- ordered In$_{0.75}$Ga$_{0.25}$Bi [P-43m], (111) surface: r²SCAN+rVV10 surface energy 0.4 J/m2
- NiSr$_{2}$Ba$_{6}$ [Fm-3m]: r²SCAN volume 57 Å³/atom
- ZnSiAsP [I212121]: G0W0@r²SCAN complexity factor of the electrons by G0W0 2.2, electron mass by G0W0, in the lightest direction 0.26 mₑ, electron mass by G0W0, in the heaviest direction 1.15 mₑ, assured complexity factor of the electrons by G0W0 1.5, assured density-of-states mass of the electrons by G0W0 0.50 mₑ
- Ir$_{3}$ZrMg$_{2}$ [Cmmm]: r²SCAN bulk modulus 176 GPa
- In$_{5}$Gd$_{3}$O$_{12}$ [Ia-3d]: HSE06, on the structure from r²SCAN electronic permittivity in HSE06 3.98
- A15 SnZr$_{3}$ [Pm-3n]: r²SCAN volume 22 Å³/atom; vs lab value: volume 22.31 Å³/atom (diffraction)
- Ru2SiB2 [I4/mmm]: r²SCAN net magnetic moment 0.0 μB/atom
- Y3CuSnSe7 [P63]: r²SCAN+rVV10 volume 24 Å³/atom
- Sc4Se3S [R-3m]: r²SCAN density 4.73 g/cm³, energy above competing phases 41 meV/atom, cohesive energy 5.22 eV/atom, states at Fermi level 0.55 per eV per atom
- ZrMgO$_{3}$ [R3c]: Boltzmann equation in r²SCAN share of the lattice thermal conductivity that is tunnelling between modes at 300 K by the Boltzmann equation in r2SCAN 3.54 %, ratio of the best direction's lattice thermal conductivity to the worst's at 300 K by the Boltzmann equation in r2SCAN 1.10, lattice thermal conductivity in its worst direction at 300 K by the Boltzmann equation in r2SCAN 10.27 W/(m K), mean width of the phonons, as a share of their frequency, in r2SCAN at 300 K 1.5 %, mean lattice thermal conductivity at 300 K by the Boltzmann equation in r2SCAN 10.60 W/(m K)
- chalcopyrite ZnSiAs$_{2}$ [I-42d]: a thermal average over PBEsol's bands (fitted to HSE06's, with spin-orbit coupling) holes' conductivity mass on HSE06's bands 0.381 mₑ
- PrAgAl2 [R-3m, no. 166]: r²SCAN density 6.05 g/cm³, energy above competing phases 16 meV/atom, states at Fermi level 0.55 per eV per atom
- Nb [Im-3m]: r²SCAN, from the optical spectrum plasma energy of the free electrons 9.25 eV; vs lab value: plasma energy 7.21 eV (from infrared Drude fit, optical)
- Ga$_{2}$Mg$_{3}$Se$_{6}$ [R3]: ensemble Monte Carlo (on r²SCAN's valleys corrected by HSE06) drift velocity of electrons at 100 kV/cm 1.26 10⁷ cm/s
- Be2Ge2As3P [C2]: Boltzmann equation in r²SCAN share of the lattice thermal conductivity that is tunnelling between modes at 300 K by the Boltzmann equation in r2SCAN 0.00 %, ratio of the best direction's lattice thermal conductivity to the worst's at 300 K by the Boltzmann equation in r2SCAN 1.04, lattice thermal conductivity in its worst direction at 300 K by the Boltzmann equation in r2SCAN 40.35 W/(m K), mean width of the phonons, as a share of their frequency, at 300 K by the Boltzmann equation in r2SCAN 0.30 %, mean lattice thermal conductivity in r2SCAN at 300 K 41.3 W/(m K)
- CaNaAsO$_{4}$ [Pnma]: HSE calculated band gap 5.7 eV